With HSE06, we obtain for ZrHf5P2As2 in #38 a volume of 19.5 Å³ per atom.
Calculations on ZnSiO3 in #62 with rigid-ion Morse (force field) yield a volume of 8.6 Å³ per atom. In experiments on ZnSiO3 (C2/c), the volume is 11.05 Å³/atom (diffraction).
Calculations on Ti4CoSn in P4/mcc with PET-OMat-S (machine-learned potential) yield a volume of 17.2 Å³ per atom.
With r2SCAN+D3(BJ), we obtain for TiSn2ZrTe8 in #12 a volume of 31.4 Å³ per atom.
With rev-vdW-DF2, we obtain for SnGeB4O6F4 in #8 a volume of 10.2 Å³ per atom.
With r2SCAN, we obtain for GaInAsSb in #8 a volume of 28.7 Å³ per atom.
With MACE-MPA-0 (machine-learned potential), we obtain for Al5Cu3Ir2 in #12 a volume of 14.7 Å³ per atom.
With PBEsol, we obtain for InAu3Sb in #156 a volume of 21.6 Å³ per atom.